Calculated properties

hexagonal Zr2GeTe (space group P6_3/mmc), spin-orbit: if heavy / the Boltzmann equation for a metal (on r2SCAN's electron-phonon coupling, with PBEsol's spin-orbit correction) / phonon contribution to the electrical resistivity at 300 K at the r2SCAN level, with any spin-orbit coupling (SOC) correction included 33.24 micro-ohm cm / minimum over directions of the phonon-limited resistivity ρ at 300 K (r2SCAN, with SOC correction if any) 30.06 micro-ohm cm / resistivity anisotropy ρ_max/ρ_min (r2SCAN, with any spin-orbit correction) 1.40 / electron mean free path λ at 300 K (r2SCAN, with any SOC correction) 13.0 nm / τ_Drude (300 K, r2SCAN, SOC-corrected where applicable) 26.2 fs / r2SCAN resistivity of a square wire of width 8 nm at 300 K, including any spin-orbit correction 66.7 micro-ohm cm
monoclinic Mg(SCN)2 (space group C2/m) / r²SCAN / reflectivity at 58.4 nm (TDDFT) 5.37 % / reflectivity at 30.4 nm (TDDFT) 0.25 % / inverse absorption coefficient α⁻¹ at 58.4 nm from time-dependent density functional theory 16.7 nm / inverse absorption coefficient α⁻¹ at 30.4 nm from time-dependent density functional theory 49.7 nm
cubic Hf2Mn (space group Fd-3m) / r²SCAN / shear modulus μ 61 GPa / Young's modulus 152 GPa
rhombohedral LaCoO3 / r2SCAN+U+rVV10 / enthalpy of formation -2.55 eV atom⁻¹ [measured: formation enthalpy -1232 kJ/mol, or -2.554 eV/atom (powder, 298.15 K, acid solution calorimetry)]
cubic V3Zn (space group Pm-3n) / r²SCAN / B0 133 GPa
Zr2Ti2N3 (space group C2/m), (001) surface / r²SCAN / surface formation energy 2.12 J m⁻²
In8SbAs7 (space group F-43m) / Boltzmann equation in r2SCAN (remark: without scattering by electrons) / ratio of κL in the most conductive direction to that in the least conductive at 300 K (Boltzmann transport, r²SCAN) 1.00 / lattice contribution to the thermal conductivity along the least conducting axis at 300 K, calculated by solving the BTE with the r²SCAN functional 16.50 W/m·K / orientation-averaged phonon thermal conductivity at 300 K from r²SCAN Boltzmann transport calculations 16.50 W/m·K
hexagonal LuCuS2 (space group P6_3/mmc) / r²SCAN / total magnetic moment per atom 0.00 μB per atom
monoclinic ordered Sr0.2Ca0.8O (space group C2/m) / a thermal average over PBEsol's bands (fitted to HSE06's) / n-type conductivity effective mass from HSE06 bands 0.556 m₀
chalcopyrite AgAlTe2 / r²SCAN / phonon thermal conductivity κph in the direction where it is highest, from the Boltzmann equation with r2SCAN at 300 K 1.64 W/m·K
triclinic Ag2HgGeTeS3 (space group P1), element: Ge / r2SCAN+rVV10, harmonic / r2SCAN frequency of the lowest optical mode at Γ (negative values denote imaginary frequencies) 30 cm⁻¹ / ω_max(Γ) (r2SCAN, no LO-TO splitting) 362 cm⁻¹ / lowest cell-doubling phonon frequency (r2SCAN, negative if imaginary) 18 cm⁻¹ / r2SCAN most negative phonon frequency (0 if no imaginary modes) 0 cm⁻¹ / highest frequency in the r²SCAN phonon dispersion 381 cm⁻¹ / avg. phonon freq. (DFT, r2SCAN) 154 cm⁻¹
AuGaO2 (space group P63/mmc), (10-10) surface / r²SCAN / surface formation energy 0.88 J m⁻²
(100)-oriented tetragonal Fe5Co4 surface (space group I4/mmm) / r²SCAN / surface formation energy 2.88 J m⁻²
cubic Ca3YTi4O12 (space group Im-3m) / r2SCAN+rVV10 / total magnetic moment per atom 0.00 μB per atom
orthorhombic SbAsSe3 (space group Pnma) / HSE06+D3 / calculated band gap 1.29 eV
(0001)-oriented rhombohedral LaSeI surface (space group R-3m) / r²SCAN / surface formation energy 0.02 J m⁻²
cubic RuSn (space group P2_13) / r²SCAN / total magnetic moment per atom 0.00 μB per atom
trigonal Sn4SbTe7 (space group P-3m1) / r2SCAN+rVV10, from the optical spectrum / plasma frequency of the Drude term 2.57 eV
fingerite (Cu11V6O26) / derived from displacements and Berry phases for the dielectric response (r2SCAN+U) / wavenumber of the lowest infrared-active vibration 54 cm⁻¹
corundum-type In2S3, start: r²SCAN, carriers: holes / G₀W₀@r2SCAN / G0W0 hole effective mass along the lightest direction 0.86 m₀ / G0W0 hole effective mass along the heaviest direction 1.02 m₀ / assured hole density-of-states effective mass (G0W0) 3.09 m₀ / p-type Fermi surface complexity factor Nv*K* from G0W0 6.3 / assured G₀W₀ valence-band complexity factor 6.3
Zr2CS MAX phase (space group P6_3/mmc) / r²SCAN / ratio of the second-largest to the largest principal plasma energy 1 / flat-surface solar absorptance 47 % / luminous transmittance in daylight (10 nm film) 40 % / plasmonic FOM (−Re ε/Im ε) at 633 nm 0.00 / reflectance at 633 nm 48 % / difference in reflectivity between polarization directions at a wavelength of 633 nm 15 points
Ba3Sc4O9 (space group R-3m) / r2SCAN0 / calculated smallest direct gap 6.35 eV / calculated density 5.37 g/cm³ / formation energy ΔEcp relative to the most competing phases -17 meV/atom
ZrSnTe4 (space group Cmc21) / HSEsol / enthalpy of formation -0.67 eV atom⁻¹
orthorhombic Mg2FeO4 (space group Cmmm) / Boltzmann equation in r2SCAN+U (remark: without scattering by spins) / lattice thermal conductivity anisotropy κ_max/κ_min at 300 K (r2SCAN+U, BTE) 2.74 / smallest eigenvalue of the κ_lat tensor (r2SCAN+U, T = 300 K) 14.6 W/m·K / κl,avg (300 K, phonon BTE, r2SCAN+U) 23.70 W/m·K